Computed values

Calculations on Ba₈Cr₇AsF₄₀ (P1) with r2SCAN+U yield an average volume per atom of 14.2 Å³ per atom. Calculations on the calcium tin telluride Ca₃SnTe₄ (R3̄m) with r2SCANh yield an average volume per atom of 32.6 Å³ per atom. Calculations on the magnesium aluminum selenide Mg₃Al₂Se₆ (R3̄m) with r2SCAN+rVV10 yield an average volume per atom of 22.6 Å³ per atom. Calculations on the scandium tantalum carbide ScTa₃C₄ (Cmmm) with DFT-r2SCAN yield an average volume per atom of 11.3 Å³ per atom. Calculations on CuAlSnS4 (P4122) with DFT-r2SCAN yield an average volume per atom of 18.9 Å³ per atom. With DFT-r2SCAN, we obtain for SrPtZn intermetallic (Cmcm) an average volume per atom of 21.9 Å³ per atom. Experiment gives MnNi3 (Pm-3m) a volume of 11.60 Å³/atom (diffraction). Calculations on L12 MnNi₃ (Pm3̄m) with r2SCAN+rVV10 yield an average volume per atom of 11.1 Å³ per atom. With revTPSS, we obtain for Hf3Ge (P42/n) an average volume per atom of 19.7 Å³ per atom. With DFT-PBEsol, we obtain for Co7NiSi16 (Fm-3m) an average volume per atom of 12.5 Å³ per atom. With DFT-r2SCAN, we obtain for ordered In₀.₂₅Al₀.₇₅As (P4̄3m) an average volume per atom of 24.1 Å³ per atom. Measurements on CuGaS2 (I-42d) find a volume of 18.72 Å³/atom (diffraction). Calculations on chalcopyrite copper gallium disulfide (I4̄2d) with r2SCAN+rVV10 yield an average volume per atom of 18.4 Å³ per atom. Calculations on the hafnium aluminum germanide Hf₂₄AlGe₁₅ (Imm2) with DFT-r2SCAN yield an average volume per atom of 18.8 Å³ per atom.